Simulation summary

With rev-vdW-DF2, we obtain for SiF₄ (space group I4̄3m) a formation energy of -3.2 eV per atom.
With optB86b-vdW, we obtain for chalcopyrite LiAlTe₂ a formation energy of -0.7 eV per atom.
With r²SCAN, we obtain for La₅IrSe₄ (space group I4/mmm) a formation energy of -2.0 eV per atom.
With HSE, we obtain for BaSb2O6 (space group P-31m) a formation energy of -1.9 eV per atom.
With r²SCAN+rVV10, we obtain for ScPdGe (space group P6̄2m) a formation energy of -1.0 eV per atom.
Calculations on ordered Mg₀.₅Cd₀.₅Te₀.₂₅Se₀.₇₅ (space group C2) with HSEsol yield a formation energy of -1.0 eV per atom.
With r²SCAN, we obtain for PbSb2O6-type SrSb₂O₆ (space group P3̄1m) a formation energy of -2.1 eV per atom.
With r²SCAN, we obtain for Y2Mn2Co15 (space group R-3m) a formation energy of -0.1 eV per atom.
Calculations on ordered Cu₂Mg₀.₀₆₂₅Cd₀.₉₃₇₅O₄ (space group I4̄) with r²SCAN+U yield a formation energy of -0.9 eV per atom.
With r²SCAN+rVV10, we obtain for Si₂ON₂ (space group Cmc2₁) a formation energy of -1.9 eV per atom. Experiment gives it a formation enthalpy of -888 kJ/mol (powder, 298.15 K, Knudsen-cell mass spectrometry).
With r²SCAN+rVV10, we obtain for BaMg₂ (space group P6₃/mmc) a formation energy of -0.1 eV per atom. When it is measured, the formation enthalpy is -6.4 kJ/mol (Laves phase).
Calculations on CuMnVO₄ (space group Cmcm) with r²SCAN+U+rVV10 yield a formation energy of -1.9 eV per atom.
Calculations on ordered Ta₀.₅Nb₀.₅S₂ (space group Pmmn) with r²SCAN+D4 yield a formation energy of -1.2 eV per atom.
With r²SCAN+rVV10, we obtain for NaAu₂Sb₂ (space group C2/m) a formation energy of -0.2 eV per atom.
With r²SCAN, we obtain for Ti4N (space group C2/m) a formation energy of -0.9 eV per atom.
With r²SCAN, we obtain for La3GaSe6 (space group Cmc21) a formation energy of -1.9 eV per atom.
Calculations on Cd₂Ga₂O₅ (space group R3m) with r²SCAN yield a formation energy of -1.5 eV per atom.
Calculations on NaSb (space group P21/c) with r²SCAN+rVV10 yield a formation energy of -0.4 eV per atom. In the lab, NaSb (P21/c) shows a formation enthalpy of -64 kJ/mol (298 K, thermochemical tables).
Calculations on Li₄Zr₃S₈ (space group R3̄m) with r²SCAN yield a formation energy of -1.7 eV per atom.
With r²SCAN, we obtain for Ca₇Ce₈CrRe₈H₄₈ (space group F4̄3m) a formation energy of -0.6 eV per atom.
With r²SCAN+rVV10, we obtain for In₇VAs₈S₃₂ (space group I4̄) a formation energy of -0.3 eV per atom.
With r²SCAN+rVV10, we obtain for V₄Ga₂N (space group I4₁/amd) a formation energy of -0.6 eV per atom.
With r²SCAN, we obtain for V₅W₅Si₆ (space group Cm) a formation energy of -0.4 eV per atom.
With r²SCAN, we obtain for CaSc₈In₂₃ (space group P4/mmm) a formation energy of -0.4 eV per atom.
With r²SCAN, we obtain for C40 TaSi2 (space group P6422) a formation energy of -0.5 eV per atom. When it is measured, the formation enthalpy is -0.401 eV/atom (298.15 K).
With r²SCAN, we obtain for MgTi₃N₄ (space group Pm3̄m) a formation energy of -1.8 eV per atom.
With r²SCAN+rVV10, we obtain for FeNiSi (space group Pnma) a formation energy of -0.4 eV per atom.
Calculations on Y3CoO6 (space group R-3) with r²SCAN+rVV10 yield a formation energy of -3.2 eV per atom.
Calculations on La₂GaSb₄ (space group P4̄m2) with r²SCAN+rVV10 yield a formation energy of -0.9 eV per atom.
Calculations on Ca₅Pb₂SnBr₁₆ (space group Cm) with HSEsol yield a formation energy of -1.7 eV per atom.
With r²SCAN+U+rVV10, we obtain for Mn₂As₃O₆Br (space group P2/c) a formation energy of -1.5 eV per atom.
Calculations on ScTaN₂ (space group P6₃/mmc) with r²SCAN+rVV10 yield a formation energy of -1.9 eV per atom.